First-principles data

When YMg2ZrAu4 (space group P4/mmm) is calculated with r²SCAN, the calculated band-gap energy is 0.0 eV.
When CsRb$_2$Np$_3$S$_8$ (space group R3m) is calculated with HSE06, the calculated band-gap energy is 1.5 eV.
We ran r²SCAN on Tl$_3$NpBr$_2$F$_6$ (space group P$\bar{3}$m1) and found that its calculated band-gap energy is 0.4 eV.
We ran HSE06 on Ca$_4$Te$_3$I$_2$ (space group C2/m) and found that its calculated band-gap energy is 2.9 eV.
When K$_2$Cu$_3$Zn(PO$_4$)$_3$F (space group P2$_1$/m) is calculated with r2SCAN+U, the calculated band-gap energy is 2.4 eV.
When La$_3$PoI$_7$ (space group P3m1) is calculated with r2SCAN+rVV10, the calculated band-gap energy is 2.5 eV.
When CeIr2B2 (space group Fddd) is calculated with r²SCAN, the calculated band-gap energy is 0.0 eV. When CeIr2B2 (Fddd) is measured, the band gap is 0 eV (a metal, no gap).
When Na$_2$NpSnS$_4$ (space group P2/m) is calculated with r²SCAN, the calculated band-gap energy is 0.4 eV.